With a fit to the RPA's screening (on r2SCAN's bands), we obtain for CuBeGaSe3 (Cc) an inverse screening radius of 1.24 Å⁻¹.

With r2SCAN meta-GGA, we obtain for ScTi2N2 (Immm) a r2SCAN resistivity of a square wire of width 8 nm at 300 K, including any spin-orbit correction of 35.7 micro-ohm cm, an electron momentum relaxation time at 300 K (Drude model) of 11.56 fs, a r2SCAN Ziman electron-phonon resistivity at 77 K, SOC-corrected where applicable of 1.37 micro-ohm cm, a r2SCAN plasma frequency of 3.98 eV, a relative increase in electron-phonon resistivity with temperature at 300 K in r²SCAN (spin-orbit correction included, if any) of 0.473 % per K and a ratio of worst-direction to best-direction resistivity in r2SCAN, after any SOC correction of 1.35.

With the Bethe-Salpeter equation for an X-ray absorption spectrum (on r2SCAN's bands), we obtain for LiPF6 (R-3) a σ_abs at the first F K-edge XAS peak (BSE) of 1.99 Mb.

With Boltzmann equation in PET-OMat, on a structure that the potential relaxed and DFT didn't, we obtain for Sc2IrO6 (P42/mnm) (temperature: 300) (remark: without scattering by spins) a b-axis lattice thermal conductivity at 300 K (machine-learned interatomic potential, phonon BTE) of 10.51 W/m·K and a lattice thermal conductivity along the c axis at 300 K (BTE, MLIP) of 11.51 W/m·K.

Calculations on CuGeAsSe (Pmn21) with HSE06 hybrid DFT yield an enthalpy of formation of -0.24 eV per atom.

Calculations on NaLa5Te8 (I-4) with r2SCAN meta-GGA yield a total magnetic moment per atom of 0.00 μ_B/atom.

Calculations on AgIn2SbTe2(001) (I-4m2) with r2SCAN+rVV10 yield a surface energy γ of 0.30 J/m^2.

Calculations on Sc5Ga2Bi2 (Cmce) with G0W0 from r2SCAN yield a τ_e at 2 eV (G₀W₀) of 4.4 fs, a mean free path for inelastic scattering of 2 eV electrons at the G0W0 level of 0.69 nm, a mean free path for inelastic scattering of 5 eV electrons at the G0W0 level of 0.3 nm, an inelastic lifetime τ of 2 eV holes in the G0W0 approximation of 5.1 fs and a hole λ_inel (2 eV, G₀W₀) of 1.1 nm.

With r2SCAN with the gap of HSE06, with independent particles, we obtain for Sr2ZnN2 (I4/mmm) a maximum refractive index over all polarization directions at a wavelength of 1550 nm of 2.76.

Calculations on NbSbO5(10-2) (C2/c) with r2SCAN+rVV10 yield a surface energy γ of 1.14 J/m^2.

With HSEsol, we obtain for CaGe3Se4 (Pm) a volume of 23.6 Å³/atom.

Calculations on Cu2GaBS4 (I-4) with HSE06 hybrid DFT yield an ε(0) of 8.5.

Calculations on CoGeS(001) (Pbca) (non-spin-polarized) with r2SCAN meta-GGA yield an ionization potential (IP) of 5.39 eV.

With r2SCAN meta-GGA, we obtain for ZnWN2(0001) (P63/mmc) an ionization potential (IP) of 4.38 eV.

With r2SCAN+rVV10, we obtain for β-HfMo2O8 (C2/c) a calculated E_gap of 3.30 eV.

Calculations on ScCu3Al2(11-20) (P63/mmc) with r2SCAN meta-GGA yield a work function φ of 4.33 eV.

With r2SCAN+rVV10, we obtain for LaSbS3 (P21/c) an enthalpy of formation of -1.39 eV per atom.

Calculations on Nb2SnC MAX phase (P63/mmc) with r2SCAN meta-GGA yield a resistivity–mean free path product of 11.7 10⁻¹⁶ Ω m², a resistivity–mean free path product along the most favorable axis of 9.6 10⁻¹⁶ Ω m², a ρλ figure of merit along the least favorable axis of 21.1 10⁻¹⁶ Ω m² and a transport spin polarisation P_t (negative for minority spin) of 0.00 %.

With r2SCAN meta-GGA, we obtain for double perovskite Ba2ScSbO6 a volume of 13.9 Å³/atom.

With r2SCAN+U+rVV10, we obtain for wolframite-type MnMoO4 a crystallographic density D_x of 5.26 g/cm³ and a decomposition energy (negative if stable) of -83 meV atom⁻¹. As measured, MnMoO4 (α, C2/m) has a density of 4.05 g/cm³ (297 K, pycnometry).

Calculations on TiTa2Nb2 (R-3m) with r2SCAN meta-GGA yield a total magnetic moment per atom of 0.00 μ_B/atom.

Calculations on a (110)-oriented surface of sphalerite (ZnS) with r2SCAN+rVV10 yield an ionization potential (IP) of 6.32 eV. In the lab, it shows an ionisation energy of 7.5 eV ((110) face, photoemission).

Calculations on Pr2RuIrSi2 (P-4m2) with r2SCAN meta-GGA yield a crystallographic density D_x of 8.39 g/cm³, a decomposition energy (negative if stable) of -2 meV atom⁻¹ and a N(E_F) of 0.43 per eV per atom.

Calculations on ZnIn2SnSb4 (I-42m) with HSE06 hybrid DFT yield a smallest HSE06 direct gap between the first and second conduction bands near the band edge (up to 5 eV) of 1.17 eV.

With r2SCAN meta-GGA, we obtain for Ba2InNbO6 (Fm-3m) a crystallographic density D_x of 6.70 g/cm³, a decomposition energy (negative if stable) of -61 meV atom⁻¹ and a cohesive energy of 5.90 eV per atom.

With HSE06 hybrid DFT, we obtain for CuHg2InS4 (Pmn21) a calculated E_gap of 0.72 eV.

Calculations on perovskite GdGaO3(121) with r2SCAN meta-GGA yield a surface energy γ of 1.37 J/m^2.

Calculations on Ti2AlN (P63/mmc) with r2SCAN meta-GGA yield a ρ_ph(300 K) along the best-conducting direction (r2SCAN) of 15.90 micro-ohm cm.

Calculations on CrB-type NbB with DFT (PBEsol) yield a total magnetic moment per atom of 0.00 μ_B/atom.

With DFT (PBEsol), we obtain for Hf4PdCu (Cmmm) an enthalpy of formation of -0.33 eV per atom.

Calculations on the (010) surface of CaBr4 (P-1) with r2SCAN meta-GGA yield a surface energy γ of 0.14 J/m^2.

With r2SCAN+rVV10, we obtain for ordered Mg0.5Hg0.5Te (I-42d) (temperature: 300) a phonon thermal conductivity κ_ph in the direction where it is highest, from the Boltzmann equation with r2SCAN at 300 K of 0.73 W/m·K, an isotopically pure average lattice thermal conductivity at 300 K (r2SCAN, BTE) of 0.69 W/m·K, a four-phonon scattering fraction for heat-carrying modes at 300 K from the Boltzmann transport equation with r2SCAN of 32.5 %, a mean free path above which phonons carry half of the heat at 300 K (Boltzmann transport, r²SCAN) of 24.8 nm, a κ_ph,a (300 K, r2SCAN BTE) of 0.66 W/m·K and a b-axis lattice thermal conductivity at 300 K from the Boltzmann transport equation with r2SCAN of 0.66 W/m·K.